Computed values

According to r2SCAN, rhombohedral HfTi2HgC2Bi in R3m has an atomic volume of 16.4 Å³ per atom. According to HSE06, triclinic Os2SbP7 in P1 has a calculated band gap of 1.02 eV. According to r2SCAN, tetragonal ZnCs3Cl5 in I4/mcm has an atomic volume of 34.6 Å³ per atom. In the lab, ZnCs3Cl5 (I4/mcm) shows a volume of 34.39 Å³/atom (292 K, diffraction). According to r2SCAN, Ni5Be2Bi in P4/nmm has a ρ of 8.64 g/cm³, an energy relative to competing phases of 49 meV/atom, a cohesive energy of the solid of 4.33 eV atom⁻¹ and a density of states at the Fermi energy of 0.56 per eV per atom. At the r2SCAN level, the (100) facet of orthorhombic ThCu2Cs2S4 in Pbam (remark: perhaps lowered by a distortion) shows a specific surface energy of 0.30 J/m2. At the r2SCAN level, Si2OSe3 in P-4n2 shows a formation energy per atom of -1.07 eV atom⁻¹. At the r2SCAN level, orthorhombic Ta2ZrB4As2 in Immm shows a net magnetization of 0.00 μ_B/atom. According to r2SCAN, the (502) facet of orthorhombic Sc7Y3O14 in Amm2 has a specific surface energy of 1.37 J/m2.